DFT results

Task: estimate the r2SCAN meta-GGA result for CaGeIrO6 [P312].
Answer: ΔE_f -1.72 eV per atom

Q: What does r²SCANh give for LiNaGeF6 [R3]?
A: The ΔE_f is -2.95 eV per atom.

Q: What does r²SCAN+U+rVV10 give for cubic perovskite VRbF3?
A: The ΔE_f is -3.09 eV per atom.

Q: What does r2SCAN meta-GGA give for monoclinic potassium tetrafluoroargentate(II)?
A: The ΔE_f is -2.30 eV per atom.

Task: estimate the HSEsol result for KNa2AsS4 [I-42m].
Answer: ΔE_f -0.91 eV per atom

Q: What does r²SCAN+rVV10 give for ZrIn2Cl6 [Fm-3m]?
A: The ΔE_f is -1.69 eV per atom.

Task: estimate the r2SCAN meta-GGA result for Ni3FeNdB [P6/mmm].
Answer: ΔE_f -0.32 eV per atom

Q: What does r2SCAN meta-GGA give for Zr3O [P6_322]?
A: The ΔE_f is -1.51 eV per atom.

Task: estimate the r2SCAN meta-GGA result for Cu3Mn2CaP3 [Amm2].
Answer: ΔE_f -0.51 eV per atom

Task: estimate the r2SCAN meta-GGA result for S-phase Al2CuMg.
Answer: ΔE_f -0.19 eV per atom
Measurements on it find a formation enthalpy of -63.3 kJ/mol, or -0.164 eV per atom.

Q: What does r2SCAN meta-GGA give for Cu3Mn3O8 [R-3m]?
A: The ΔE_f is -1.51 eV per atom.

Q: What does r2SCAN meta-GGA give for VTaFe2O6 [R3]?
A: The ΔE_f is -2.26 eV per atom.

Q: What does HSEsol give for InLiK2As2 [Ibam]?
A: The ΔE_f is -0.64 eV per atom.

Task: estimate the r²SCAN+U+rVV10 result for CrNiKF6 [F-43m].
Answer: ΔE_f -2.82 eV per atom

Q: What does r²SCAN+U give for Cr3Ag4K2O12 [P1]?
A: The ΔE_f is -1.41 eV per atom.

Task: estimate the r²SCAN+rVV10 result for CsCo3Te3 [P63/m].
Answer: ΔE_f -0.31 eV per atom

Task: estimate the r²SCAN+rVV10 result for ZrNbI5 [P-1].
Answer: ΔE_f -0.89 eV per atom

Q: What does GGA-PBE give for iodine [P3_121]?
A: The ΔE_f is 0.10 eV per atom.

Task: estimate the r²SCAN+rVV10 result for Cd2LiCsTe3 [P222_1].
Answer: ΔE_f -0.86 eV per atom

Q: What does r²SCAN+rVV10 give for TiK2At2I4 [P4/mnc]?
A: The ΔE_f is -1.14 eV per atom.

Q: What does r²SCAN+rVV10 give for Cs2IBr5 [R-3m]?
A: The ΔE_f is -1.11 eV per atom.

Q: What does GGA-PBE give for Mg(HCO2)2 [I-42d]?
A: The ΔE_f is -1.30 eV per atom.

Task: estimate the r2SCAN meta-GGA result for Ce4SrO9 [I-4].
Answer: ΔE_f -3.57 eV per atom

Q: What does GGA-PBE give for IrTeBr [P3m1] (ISPIN = 1)?
A: The ΔE_f is -0.23 eV per atom.

Q: What does rev-vdW-DF2 give for MgCl2·2H2O [C2/m]?
A: The ΔE_f is -1.42 eV per atom.
Experiment gives it a formation enthalpy of -1279.1 kJ/mol for MgCl2(H2O)2 (298 K).

Q: What does r2SCAN meta-GGA give for TiZr2NaF11 [C2/m]?
A: The ΔE_f is -3.76 eV per atom.

Task: estimate the r2SCAN meta-GGA result for Ac2O2Te [P-3m1].
Answer: ΔE_f -3.17 eV per atom

Q: What does r²SCAN+rVV10 give for FeMnSe2 [Pccm]?
A: The ΔE_f is -0.58 eV per atom.

Q: What does rev-vdW-DF2 give for tetragonal bismuth oxyiodide [P4/nmm]?
A: The ΔE_f is -1.05 eV per atom.

Task: estimate the r2SCAN meta-GGA result for FeBa2KO3 [P4mm].
Answer: ΔE_f -2.05 eV per atom

Task: estimate the r²SCAN+rVV10 result for Tl3BS3 [P2_1/m].
Answer: ΔE_f -0.51 eV per atom

Task: estimate the r2SCAN meta-GGA result for PbInPdBa5 [Fmmm].
Answer: ΔE_f -0.56 eV per atom